DFT results

Formula; Space group; Case; Theory; Result; lab value
Mn3Pt; Pm-3n; -; hybrid DFT (HSE06); "density of states within about 0.2 eV of the Fermi level 0.461 states/eV per atom; spin polarisation near the Fermi level -44.10 %; largest spin moment on one atom 4.099 μB"; Mn3Pt (Pm-3m): ordered moment 3 μB (for Mn, 77 K, neutron powder diffraction)
ordered Mo0.5W0.5Ge2; Cmmm; 12 GPa; DFT (PBEsol); density of states within about 0.2 eV of the Fermi level 0.224 states/eV per atom; -
Cu4MnTe4; I-42m; -; SCAN; "density of states within about 0.2 eV of the Fermi level 0.435 states/eV per atom; spin polarisation near the Fermi level 28.85 %; largest spin moment on one atom 4.023 μB"; -
Ti2ZnN; P63/mmc; +1.12% shear strain between [0001] and [11-20]; DFT (PBEsol); "density of states within about 0.2 eV of the Fermi level 0.537 states/eV per atom; energy relative to the unstrained cell 0.450 meV/atom; shear stress 0.994 GPa"; -